formula, space group, system, theory, remark, result, measured
As2S3, P-1, +2% biaxial strain in the (001) plane, rev-vdW-DF2, -, electron effective mass 0.67 m_e, -
tetragonal Ca2ScPt7P3, "I-4m2, No. 119", -, optB86b-vdW, -, density of states within about 0.4 eV of the Fermi level 0.310 states/eV per atom, -
rhombohedral Pt3Cu2, "R-3m, No. 166", -, HSE06, -, density of states within about 0.2 eV of the Fermi level 0.465 states/eV per atom, -
tetragonal SrNi2Ga2, "I4/mmm, No. 139", -, HSE06, doubtful: it relaxed to a cell whose proportions differ from the given one's by over 8%, density of states within about 0.2 eV of the Fermi level 0.402 states/eV per atom, -
trigonal LaGaWO6, "P312, No. 149", -, GAM, -, electron effective mass 0.96 m_e, -
monoclinic NbNi5, "C2/m, No. 12", -, PBEsol, -, density of states within about 0.2 eV of the Fermi level 0.812 states/eV per atom, -
rhombohedral Ga4Al3As7, "R3, No. 146", -, LDA, doubtful: the result may owe much to the strain of another method's geometry, calculated smallest direct gap 0.934 eV, -
Sc2FeGaC, P4/mmm, -, HSE06, -, volume 14.7 Å³/atom, -
monoclinic Y2ZnSnO6, "C2/m, No. 12", -, HSE06, -, electron effective mass 0.42 m_e, -
Zr2PdMn3Al2, P3m1, +1.6% biaxial strain in the (10-10) plane, r2SCAN, -, magnetic moment 1.26 μB/atom, -
monoclinic C3H8ClNO4, "P21/c, No. 14", at 4 gigapascals, rVV10, -, volume 7.8 Å³/atom, "C3H8ClNO4 (P21/c) at ambient pressure: volume = 9.71 Å³/atom (293 K, diffraction)"
tetragonal IrNiSi, "P4/nmm, No. 129", -, PET-OMat-S (machine-learned potential), -, shear modulus (Hill average) 73.99 GPa; Young's modulus (Hill average) 199.5 GPa; elastic constant C11 255.1 GPa; elastic constant C12 187.8 GPa; elastic constant C13 186.8 GPa; elastic constant C33 372.1 GPa, -
Hf2NbB6, P6/mmm, -, PBEsol, -, formation energy -0.98 eV/atom, -
orthorhombic Sc3Mn2IrSnGe2, "Amm2, No. 38", -, rMS-RPBEl, -, magnetic moment 0.72 μB/atom, -
MgHgCdS3, P3m1, -, PBEsol, -, electron effective mass 0.11 m_e, -
Ca3In2As4, C2/m, -, SOGGA, -, formation energy -0.73 eV/atom, -
wurtzite cadmium selenide, "P63mc, No. 186", -, PBEsol, doubtful: it includes the strain energy of another functional's geometry, formation energy -0.57 eV/atom, "formation enthalpy = -144.4 kJ/mol (298 K, third-law analysis of optical vapour pressures and published emf data)"
tetragonal TiNi2Au, "P4/mmm, No. 123", -, PBEsol, -, elastic constant C13 180.0 GPa; elastic constant C33 244.1 GPa; elastic constant C44 107.5 GPa; Poisson's ratio (Hill average) 0.357; longitudinal speed of sound in a polycrystal 4.968 km/s; transverse speed of sound in a polycrystal 2.342 km/s, -
AgAuGa2Se4, I-4, -, r²SCANh, -, calculated smallest direct gap 0.762 eV, -
tetragonal HfAgGe2, "P4/nmm, No. 129", -, PET-MAD-S 1.6 (machine-learned potential), -, bulk modulus 117 GPa, -
hexagonal ZrRuSi, "P-62m, No. 189", -, MS-B86bl, -, reflectance at 589 nm 55.05 %; refractive index at 589 nm 4.347; extinction coefficient at 589 nm 3.176; refractive index at 193 nm 1.907; extinction coefficient at 193 nm 1.778, -
cubic LaCo2, "Fd-3m, No. 227", ferromagnetic, LDA, doubtful, magnetic moment 0.00 μB/atom, -
Cr3Pt, Pm-3m, -, PBEsol, -, volume 12.3 Å³/atom, Cr3Pt (Pm-3n): volume = 13.08 Å³/atom (diffraction)
trigonal Hg5ZnSe5Te, "P3, No. 143", -, ωB97X, -, calculated band gap 4.13 eV, -